With SCAN+rVV10, we obtain for KHgCl3 in Pm-3m, No. 221 a density of states within about 0.2 eV of the Fermi energy of 0.111 states/eV per atom.
With HSE06, we obtain for Fe7Si in I4/mmm, No. 139 (remark: doubtful: it includes the strain energy of another functional's geometry) a formation enthalpy of -0.01 eV atom⁻¹.
Calculations on AlGa3O6 in R3 (+3% biaxial strain in the (0001) plane) with r²SCAN yield a strain perpendicular to the (0001) plane of -1.940 %.
With r²SCAN, we obtain for CsAs4N3O6 in P6/mmm, No. 191 ([1-100], [11-20] shear strain component = +5.4%) (remark: doubtful) a directionally averaged hole effective mass (harmonic mean) of 2.454 m₀.
Calculations on BaLaGe2 in Cmcm, No. 63 with PBEsol yield a unit cell dimension a of 4.601 Å, a b of 14.78 Å, a length of lattice vector c of 6.803 Å, a crystallographic density Dx of 6.050 g/cm^3 and an average nearest-neighbour interatomic distance of 2.931 Å.
With HISS, we obtain for GaAl3P2As2 in Amm2, No. 38 (ε_biax = -2.4% in the (010) plane, all other strains zero) a calculated direct band gap of 2.180 eV.
With HSE06, we obtain for rutile stannic oxide (ε_biax = -0.75% in the (100) plane) a calculated band gap of 2.99 eV. In experiments on unstrained SnO2 (P42/mnm), the band gap is 3.6 eV (300 K, optical).
With r²SCAN, we obtain for Ba5AuZn4 in P4/mmm, No. 123 an elastic stiffness c33 of 39.19 GPa, an elastic stiffness c44 of 15.96 GPa, a Poisson's ratio (Voigt–Reuss–Hill average) of 0.267, a longitudinal sound speed in the polycrystalline material of 2.763 km s⁻¹, a vt (polycrystal) of 1.557 km s⁻¹ and a Debye temperature derived from elastic moduli of 160.1 K.
Calculations on Mo2Cr2C3 in C2/m, No. 12 with OFR2 yield a density of states within about 0.2 eV of the Fermi energy of 0.682 states/eV per atom.
With r²SCAN, we obtain for rock-salt gallium(III) phosphide in Fm-3m, No. 225 a crystallographic density Dx of 4.993 g/cm^3, an average nearest-neighbour interatomic distance of 2.558 Å, a unit cell dimension a of 5.117 Å and a P-site bond length averaged over the 6 nearest neighbours of 2.558 Å. As measured, GaP (zincblende, F-43m) has a density of 4.13 g/cm³ (300 K).
With SCAN+rVV10, we obtain for Ru2Al3 in I4/mmm, No. 139 a density of states within about 0.2 eV of the Fermi energy of 0.236 states/eV per atom.
Calculations on Pb2SnMgTe4 in R-3m, No. 166 with SevenNet-0 (machine-learned potential) yield a mean atomic volume of 32.4 A^3/atom.
Calculations on C24H16 in P2_1, No. 4 (at a pressure of 4 GPa) with CHGNet 0.3.0+D3(BJ) (machine-learned potential) (remark: doubtful: it relaxed to a cell whose proportions differ from the given one's by over 8%) yield a lowest optical phonon frequency at Γ (imaginary shown as negative) of 21.80 cm⁻¹.
Calculations on Zr2TiBi in Cmcm (-2.25% uniaxial strain along [001], other dimensions held) with PBEsol yield a density of states within about 0.2 eV of the Fermi energy of 1.060 states/eV per atom, a strain energy Es of 4.888 meV/atom and a uniaxial stress σ (positive in tension) of -3.080 GPa.
Calculations on Cs2ThCl6 in Fm-3m, No. 225 with PBEsol0 yield a calculated band gap of 7.17 eV.
With HSE06, we obtain for UV2 in P6/mmm, No. 191 a formation enthalpy of 0.48 eV atom⁻¹.
With PBEsol, we obtain for MgMnCo2 in R-3m, No. 166 (at the lattice parameters of MgMnRh2) (remark: doubtful) a B0 of 62 GPa.
With LDA, we obtain for elemental iron in Fm-3m, No. 225 (uniaxially strained by +1.5% along [111], zero transverse strain) (remark: doubtful) a total magnetic moment per atom of 0.00 μB/atom. In the lab, unstrained Fe (α, bcc, Im-3m) shows a saturation moment per atom of 2.21 μB.
Calculations on InWN3 in Pmc2_1, No. 26 (ε_biax = +3% in the (001) plane) with PBEsol yield a median optical excitation energy of 3.494 eV and a strain energy Es of 11.46 meV/atom.
With r²SCAN, we obtain for Zr3NbGa2C2 in P-3m1, No. 164 (P-3m1 ordering, 0% unlike pairs) a formation enthalpy of -0.80 eV atom⁻¹.
Calculations on TeAs2 in P-3m1, No. 164 (uniaxial strain ∥ [1-100]: -0.75%) with MACE-MPA-0+D3(BJ) (machine-learned potential) yield a strain energy Es of 0.209 meV/atom and a uniaxial stress σ (positive in tension) of -0.362 GPa.
Calculations on carbon diselenide in Cmce, No. 64 (at a pressure of 0.5 GPa) with SCAN+rVV10 yield a mean atomic volume of 26.8 A^3/atom.
Calculations on BiAs2Te3 in P-3m1, No. 164 ([1-100], [0001] shear strain component = +3.6%) with r2SCAN+D3(BJ) yield a calculated band gap of 0.00 eV.
With r²SCAN, we obtain for NbVPt6 in P4/mmm a mean atomic volume of 15.4 A^3/atom.